hexagonal Pt<sub>3</sub>Pd<sub>3</sub>Si<sub>2</sub>Ge [No. 174] | PET-OMat-S (machine-learned potential) | bulk modulus: 182 GPa
tetragonal TiTaC<sub>2</sub> [No. 123], (110) surface, t<sub>film</sub> = 13.3 Å | PBE | mean distance to the nearest neighbour: 2.156 Å | distance between the film's outermost nuclei: 11.14 Å | shortest distance between two atoms: 2.073 Å
orthorhombic HfTaSi [No. 62], V<sub>Hf</sub><sup>0</sup>, 24-atom simulation cell | PBEsol | density of states within about 0.4 eV of the Fermi level: 0.616 states/eV per atom
zinc-blende GaN | PBEsol | lattice constant a: 4.498 Å | density: 6.111 g/cm³ | mean distance to the nearest neighbour: 1.948 Å | mean distance from Ga to its 4 nearest neighbours: 1.948 Å; vs lab value: a = 4.52 Å (β), density = 6.095 g/cm³ (zincblende)
rhombohedral Li<sub>4</sub>Mg<sub>3</sub>Cd [No. 166], In<sub>Mg</sub> (8-fold site), sublattice concentration 1/12 | LDA | substitution energy: -0.9 eV
half-Heusler LuAuSn, (110) surface, t<sub>film</sub> = 9.4 Å | vdW-DF-C09 (remark: doubtful: it includes the strain energy of another functional's geometry) | surface energy: 1.6 J/m2
PdTe2 [P-3m1] | PBE | density of states within about 0.4 eV of the Fermi level: 0.434 states/eV per atom
tetragonal TiNbN<sub>2</sub> [No. 141], S<sub>N</sub>, 25% S-doped | AM05 | density of states within about 0.4 eV of the Fermi level: 0.447 states/eV per atom
cubic CdS [No. 216], (110) surface, t<sub>film</sub> = 12.4 Å | PBEsol | ionization energy: 6.0 eV; vs lab value: CdS (phase not stated): ionisation energy = 6.7 eV (single crystal, (110) face, 1x1 surface)
orthorhombic Ga<sub>3</sub>PAs<sub>2</sub> [No. 31], (100) surface, t<sub>film</sub> = 7.9 Å | PBEsol | mean distance to the nearest neighbour: 2.384 Å | distance between the film's outermost nuclei: 6.575 Å | shortest distance between two atoms: 2.324 Å
tetragonal ScAlN<sub>2</sub> [No. 123], (110) surface, t<sub>film</sub> = 6.4 Å | PET-OMAD-S (machine-learned potential) | surface energy: 1.2 J/m2
monoclinic TiGe<sub>2</sub>O<sub>6</sub> [No. 5], (001) surface, t<sub>film</sub> = 11.7 Å | optB88-vdW | electron affinity: 5.2 eV
monoclinic GaAlS<sub>3</sub> [No. 12], (001) surface, t<sub>film</sub> = 20.6 Å | HSE06@PBE | calculated band gap: 2.3 eV
NbCo2Al [P4/mmm], neutral Al-on-Co antisite, 32-atom cell | PBE | density of states within about 0.4 eV of the Fermi level: 0.723 states/eV per atom
monoclinic InGaP<sub>2</sub> [No. 8], Hf<sub>In</sub> (site 1 of 2), 11.1% Hf-doped | HSE06 (remark: doubtful) | calculated widest gap near the Fermi level: 1.480 eV | net spin moment of the cell: 1 μB | largest spin moment on one atom: 0.426 μB; vs lab value: undoped InGaP2 (alloy, F-43m): band gap = 1.9 eV (295 K)
orthorhombic Sc<sub>2</sub>GaN<sub>3</sub> [No. 71] | PBE | volume: 11 Å³/atom